Calculated properties

We ran WC on chromium gallium carbide MAX phase and found that its DOS within ~0.2 eV of E_F is 0.849 states/eV per atom.

We ran HSE06 hybrid DFT on Tl2GeSe3 (P-1) and found that its calculated band-gap energy is 1.8 eV. Measurements on it find a band gap of 1.7 eV (triclinic).

We ran r2SCAN meta-GGA on PuGa3 (Pm-3m) and found that its DOS within ~0.4 eV of E_F is 1.036 states/eV per atom and its maximum atom-resolved spin moment is 5.365 Bohr magnetons.

We ran r2SCAN meta-GGA on YPd5Al4 (P4/mmm) (uniaxially strained by -1.5% along [100]) and found that its unit-cell edge length c is 16.05 angstrom, its volumetric mass density is 7.869 g/cc, its ⟨d_NN⟩ is 2.664 angstrom, its minimum distance from Pd to its nearest neighbors is 2.600 angstrom and its longest Pd bond length in the first coordination shell is 3.129 angstrom.

When LiHf3O6 (Cm) is calculated with DFT (PBEsol), the cell volume per atom is 12 A^3/atom.

When RuNi3Cu3 (I4mm) is calculated with MACE-MPA-0 (machine-learned potential), the cell volume per atom is 12 A^3/atom.

We ran PET-OMat-S (machine-learned potential) on Ni2AuAgSn4 (P2/m) and found that its bulk modulus B is 81 GPa.

When CoNiSi2 (Pmc21) is calculated with WC, the DOS within ~0.2 eV of E_F is 0.336 states/eV per atom.

When NbVMo4 (P21/m) (biaxially strained by +2.4% in the (001) plane, cell otherwise fixed) is calculated with HSE06 hybrid DFT, the calculated band-gap energy is 0.0 eV.

We ran r2SCAN meta-GGA on LaSc3O6 (Imm2) and found that its calculated band-gap energy is 4.1 eV.

We ran AM05 on WNb (Cmme) (remark: doubtful: it includes the strain energy of another functional's geometry) and found that its E_f is 0.0 eV atom⁻¹.

When Zr3TiO8 (Pmm2) is calculated with DFT (PBEsol), the E_f is -3.4 eV atom⁻¹.

We ran N12 on YPo (P63/mmc) and found that its DOS within ~0.2 eV of E_F is 0.754 states/eV per atom, its Hill shear modulus is 24.47 GPa, its Young's modulus (Voigt–Reuss–Hill average) is 63.87 GPa, its elastic stiffness constant C11 is 77.34 GPa, its elastic stiffness constant C12 is 38.00 GPa and its elastic stiffness constant C13 is 44.09 GPa.

When HfTi4Te10 (P-3m1) is calculated with HSE06+D3(BJ), the calculated band-gap energy is 0.0 eV.

When Sn2PbBi2 (I4/mmm) is calculated with r2SCAN+SOC (remark: doubtful: it includes the strain energy of another functional's geometry), the E_f is 0.2 eV atom⁻¹.

When VMo3Se6Te2 (P3m1) is calculated with HSE06+D3(BJ) (remark: doubtful), the calculated band-gap energy is 0.4 eV.

We ran HSE06 hybrid DFT on CdHgZn2S4 (Fmm2) and found that its energy relative to the I-4 ordering is 10.06 meV atom⁻¹.

We ran vdW-DF2 on strontium metaniobate (Pmma) and found that its calculated band-gap energy is 2.1 eV. In the lab, SrNb2O6 (P21/c) shows a band gap of 4.18 eV (powder, UV-vis diffuse reflectance absorption edge).

When In6Rh2Pt (P-3m1) (cell parameters taken from Mg6Rh2Pt) is calculated with SOGGA11, the DOS within ~0.2 eV of E_F is 0.380 states/eV per atom.

We ran MACE-MPA-0+D3(BJ) (machine-learned potential) on Ba2Sc3GaO8 (P3) and found that its cell volume per atom is 18 A^3/atom.

We ran DD-r2SCANH on CsMg4PAs2 (P4/mmm) and found that its calculated minimum vertical band gap is 2.192 eV.

When C18H12N4 (P-1) (under an applied pressure of 1 GPa) is calculated with rVV10, the electron effective mass is 0.98 mₑ.

When Pb2ZrSnO6 (Pmm2) is calculated with DFT (PBEsol), the E_f is -2.0 eV atom⁻¹.

When Ti3MoN4 (R-3m) (under biaxial strain of +1% in the (0001) plane) is calculated with GFN1-xTB (tight binding), the ΔE vs. the undeformed cell is 2.006 meV atom⁻¹ and the average in-plane stress (σ_xx + σ_yy)/2 (tensile > 0) is 2.635 GPa.

We ran rVV10 on C4H4Cl2HgN2O (P21/c) (under an applied pressure of 3 GPa) and found that its electron effective mass is 1.56 mₑ.

We ran HSE06 hybrid DFT on TaNb2MoW12 (Fmmm) (under an applied pressure of 12 GPa) and found that its DOS within ~0.4 eV of E_F is 0.325 states/eV per atom.

When Ag6Si (R-3m) is calculated with HSE06 hybrid DFT, the cell volume per atom is 17 A^3/atom.

We ran DFT (PBEsol) on Mn2Ir3Ge (P63/mmc) (remark: not the ground state) and found that its lowest optical phonon frequency at Γ (imaginary shown as negative) is -79.18 cm^-1.

We ran HSE06 hybrid DFT on Zr2PdMn3Al2 (P3m1) (-1.6% biaxial strain in the (10-10) plane) and found that its net magnetic moment μ is 1.3 μB per atom.

We ran DFT (PBEsol) on tetragonal hafnium oxide (uniaxially strained by +1.6% along [110]) and found that its ΔE vs. the undeformed cell is 3.813 meV atom⁻¹ and its σ (uniaxial, tension positive) is 7.357 GPa.

We ran HSE06+D3 on Sn2PtS3Se3 (P3m1) and found that its cell volume per atom is 23 A^3/atom.

We ran DFT (PBEsol) on Ti3FePdNi3 (P4mm) and found that its E_f is -0.3 eV atom⁻¹.